First-principles data

* CeTiGe (space group I4/mmm, #139), (100) slab, 4.0 Å film: r2SCAN meta-GGA (remark: doubtful) work function Φ 3.00 eV
* Hf2WSi2 (space group P4/mbm, #127), (100) slab, 16.5 Å film: r2SCAN+SOC work function Φ 4.13 eV
* Cd6MgMnS4Se4 (space group P2/m, #10): DFT (PBEsol) mean interatomic distance between manganese and its 6 nearest neighbouring atoms 2.661 Å, mean interatomic distance between magnesium and its 6 nearest neighbouring atoms 2.715 Å
* MgZn2O3 (space group Cc, #9): r2SCAN meta-GGA computed E_g (direct) 2.035 eV; vs measured: MgZn2O3 (alloy, P63mc): band gap 3.99 eV (film, optical transmission)
* V3Ni2 (space group I4/mmm, #139): r2SCAN meta-GGA average volume per atom 12.0 Å³/atom
* TaMn2Ge (space group Fm-3m, #225), (110) slab, 6.2 Å film: r2SCAN+rVV10 specific surface energy 1.83 J/m2
* HfMoAs (space group P-62m, #189), (10-10) slab, 18.3 Å film: HSE06 hybrid DFT computed bandgap energy 0.00 eV
* Ag6SbAsO8 (space group P23, #195): LAK (remark: doubtful: the cell and its end members may not have kept one structure) ΔH_mix relative to Ag3AsO4 (P-43n) and Ag3SbO4 (P-43n) 4.051 meV/atom
* Sn2TiS4TeSe (space group Cm, #8): r2SCAN+D3(BJ) electronic density of states near the Fermi level (within about 0.4 eV) 0.177 states/eV per atom, arithmetic mean of the Voigt and Reuss shear moduli 18.89 GPa, Young's modulus (Voigt–Reuss–Hill average) 46.98 GPa, ΔH_mix relative to Sn2TiS4Se2 (C2/m) and Sn2TiS4Te2 (C2/m) -5.743 meV/atom, ν_VRH 0.243
* Co2Pd2Ni5 (space group C2/m, #12): PBEsol+SOC net magnetic moment μ 0.83 μ_B/atom
* MnFe2CoNi8 (space group P4/mmm, #123): r2SCAN meta-GGA a-axis lattice constant 3.521 Å, cell parameter along the c axis 10.62 Å
* YFe4As2 (space group P4_2/mnm, #136), (100) slab, 10.7 Å film: HSE06 hybrid DFT electronic density of states near the Fermi level (within about 0.2 eV) 0.264 states/eV per atom, spin polarization ratio near the Fermi energy -25.14 %, largest local magnetic moment (spin contribution) 2.975 μB
* La2O (space group P4/mmm, #123), (110) slab, 12.8 Å film: BLYP work function Φ 1.22 eV
* YCuP (space group I4_1md, #109), (110) slab, 5.5 Å film: r2SCAN meta-GGA conduction band minimum below the vacuum level 3.27 eV
* WMoRu3Co3 (space group P-6m2), Ni substituting for Ru, 1 in 9: r2SCAN+rVV10 electronic density of states near the Fermi level (within about 0.4 eV) 0.778 states/eV per atom
* CaBiS2Cl (space group C2/m, #12), (100) slab, 13.2 Å film: MACE-MPA-0 (machine-learned potential) specific surface energy 0.28 J/m2